Calculated properties

formula; symmetry; theory; K0 [GPa]; observed
NiF₃; R3̄, no. 148; r2SCAN+U; 57; -
Ca4Bi2O; I4/mmm; r2SCAN; 49; -
Ti₂VO₅; Cmcm, no. 63; r2SCAN+U; 190; -
CeRhGe; Pnma; r2SCAN; 101; -
CrZr₃S₆; R3̄, no. 148; r2SCAN; 57; -
TlNbO4; P2/c; r2SCAN; 150; -
ZrNbGa; I4/mmm; r2SCAN; 139; -
CuMgInTe₃; Cm, no. 8; r2SCAN; 44; -
SrTi(BO₃)₂; R3̄, no. 148; r2SCAN; 120; -
Ti3O5; C2/m; r2SCAN+U; 138; -
Zr₂Ni₃Ga₅; Cmc2₁, no. 36; r2SCAN; 140; -
Ca₃SbBO₃; P6₃/mmc, no. 194; r2SCAN+rVV10; 69; -
PbFe2(AsO4)2(OH)2; C2/m; r2SCAN+U; 95; -
hexagonal MnNiGa; P6₃/mmc, no. 194; r2SCAN; 139; bulk modulus = 93.7 GPa (hexagonal, low-pressure, 300 K, synchrotron powder XRD in diamond anvil cell)
NbAuAl₂; P4/mmm, no. 123; r2SCAN; 155; -
NbVP; Pnma; r2SCAN; 227; -
MnNi₄; I4/m, no. 87; r2SCAN; 188; -
Ba9Y2Si6O24; R-3; r2SCAN+rVV10; 85; -
V₃Fe; Fm3̄m, no. 225; r2SCAN; 131; -
Nd2Ti2O7; P21; r2SCAN+U; 163; -
LiV2O5; Pmn21; r2SCAN+U; 62; -
MgIn₈; I4/mmm, no. 139; r2SCAN; 44; -
CaCo₂H₆; P6/mmm, no. 191; r2SCAN; 78; -
Ca₂Ni₅Cu₁₂; R3̄m, no. 166; r2SCAN; 127; -